Calculated properties

Task: estimate the DFT-LDA result for α-zirconium.
Answer: DOS within ~0.2 eV of EF 1.159 states/eV per atom and average band velocity magnitude at EF 3.355 10⁵ m/s

Task: estimate the DFT (PBE) result for TaIrCu2 (P4/mmm).
Answer: DOS within ~0.2 eV of EF 0.946 states/eV per atom and average band velocity magnitude at EF 3.477 10⁵ m/s

Measurements on Mo (Im-3m) find a product of resistivity and mean free path of 6.2 10⁻¹⁶ Ω m² (film, 295 K, by Fuchs' model, Fuchs-Sondheimer fit of resistivity against thickness). Measurements on unstrained Mo (Im-3m) find a plasma energy of 7.5 eV and a plasma energy of 7.2 eV (295 K, Drude fit).
Q: What does revPBE give for bcc molybdenum (+3% strain along [111], no Poisson relaxation)?
A: The DOS within ~0.2 eV of EF is 0.644 states/eV per atom, the average band velocity magnitude at EF is 7.605 10⁵ m/s, the isotropically averaged Drude plasma energy is 8.132 eV, the Drude ħω_p (ab-plane component) is 8.112 eV, the Drude plasma frequency for light polarized along c is 8.173 eV and the orientation-averaged ρλ product is 6.419 10⁻¹⁶ Ω m².

Task: estimate the DFT (PBEsol) result for Cu1 Mg1 O2 (R3m).
Answer: DOS within ~0.2 eV of EF 0.747 states/eV per atom and average band velocity magnitude at EF 1.911 10⁵ m/s